{"formula": "LuSiNO2", "sg": "No. 74", "xc": "B1WC", "computed VBM–CBM gap [eV]": 3.50}
{"formula": "mercury iodide (HgI)", "sg": "No. 139", "case": "at 2 GPa", "xc": "LDA (VWN)", "computed VBM–CBM gap [eV]": 0.99, "measured": "HgI (I4/mmm): band gap = 2.37 eV (at 300 K, by optical absorption, on a single crystal)"}
{"formula": "MnGa4 intermetallic", "sg": "No. 229", "case": "+1.5% shear strain between [110] and [001]", "xc": "HISS", "remark": "not the ground state", "computed VBM–CBM gap [eV]": 0.00, "measured": "unstrained MnGa4 (Im-3m): band gap = 0 eV (a metal, no gap)"}
{"formula": "Nb3Au2 intermetallic", "sg": "No. 139", "case": "-1.5% uniaxial strain along [001]", "xc": "AM05", "computed VBM–CBM gap [eV]": 0.00}
{"formula": "Al4Ga4Se7S", "sg": "No. 156", "case": "+4.5% biaxial strain in the (0001) plane, other dimensions held", "xc": "HSE06+D3", "computed VBM–CBM gap [eV]": 1.10}
{"formula": "molybdenum silicide (Mo2Si)", "sg": "No. 162", "xc": "DFT (LDA)", "computed VBM–CBM gap [eV]": 0.00}
{"formula": "tungsten molybdenum selenide (WMo2Se6)", "sg": "No. 187", "case": "+1.5% biaxial strain in the (0001) plane", "xc": "HSE06+D3", "computed VBM–CBM gap [eV]": 1.35}
{"formula": "ilmenite-type ZnSnO3", "sg": "R-3", "case": "-2% uniaxial strain along [0001]", "xc": "hybrid DFT (HSE06)", "computed VBM–CBM gap [eV]": 3.38, "measured": "unstrained ZnSnO3 (R-3): band gap = 3.7 eV (powder, optical absorption)"}
{"formula": "SnO", "sg": "Pca21", "case": "+3% uniaxial strain along [100]", "xc": "rev-vdW-DF2", "computed VBM–CBM gap [eV]": 1.68, "measured": "unstrained SnO (P4/nmm): band gap = 0.7 eV (indirect, optical absorption)"}
{"formula": "Zn3InAlS6", "sg": "R3", "xc": "hybrid DFT (HSE06)", "computed VBM–CBM gap [eV]": 3.15}
{"formula": "As2TeSeBr2", "sg": "P1", "xc": "HSE06+D3(BJ)", "computed VBM–CBM gap [eV]": 0.96}
{"formula": "ZnMg2S2Te", "sg": "No. 36", "xc": "CAM-B3LYP", "computed VBM–CBM gap [eV]": 6.17}
{"formula": "rutile-type IrO2", "xc": "TM", "computed VBM–CBM gap [eV]": 0.00, "measured": "band gap = 0 eV (rutile, metallic, no gap)"}
{"formula": "Pd2TeSeO6", "sg": "No. 8", "case": "+1% uniaxial strain along [010]", "xc": "PBE0", "computed VBM–CBM gap [eV]": 3.38}
{"formula": "AlB4P3As2", "sg": "R3m", "xc": "GFN1-xTB (tight binding)", "computed VBM–CBM gap [eV]": 0.47}
{"formula": "Zn4MgSe2Te3", "sg": "No. 160", "case": "+2% uniaxial strain along [11-20], other dimensions held", "xc": "DFT (r2SCAN)", "computed VBM–CBM gap [eV]": 1.05}
{"formula": "lithium silver fluoride (Li2AgF3)", "sg": "No. 164", "case": "at 1.5 GPa", "xc": "r2SCANh", "computed VBM–CBM gap [eV]": 3.52}
{"formula": "LaMnSiN", "sg": "P4/nmm", "case": "-2.4% uniaxial strain along [001]", "xc": "hybrid DFT (HSE06)", "computed VBM–CBM gap [eV]": 0.00}
{"formula": "Ga2AlN3", "sg": "C2221", "xc": "PBEsol+D3(BJ)", "computed VBM–CBM gap [eV]": 2.56, "measured": "Ga2AlN3 (alloy, P63mc): band gap = 4.09 eV (film, photoluminescence peak)"}
{"formula": "C5H8Cl8V2O5", "sg": "No. 14", "case": "on the lattice of C5H8Cl8Nb2O5", "xc": "HSE06+D3(BJ)", "computed VBM–CBM gap [eV]": 2.15}
{"formula": "Ni3Ga2Se2", "sg": "R-3m", "xc": "DFT (r2SCAN)", "computed VBM–CBM gap [eV]": 0.00}
{"formula": "ScTl3C3", "sg": "P63/mmc", "xc": "HSE12s", "computed VBM–CBM gap [eV]": 0.00}
{"formula": "TiYNO2", "sg": "No. 24", "xc": "DFT (r2SCAN)", "computed VBM–CBM gap [eV]": 1.74}
{"formula": "magnesium cadmium zinc selenide (Mg2CdZnSe4)", "sg": "No. 8", "xc": "rVV10", "computed VBM–CBM gap [eV]": 1.22}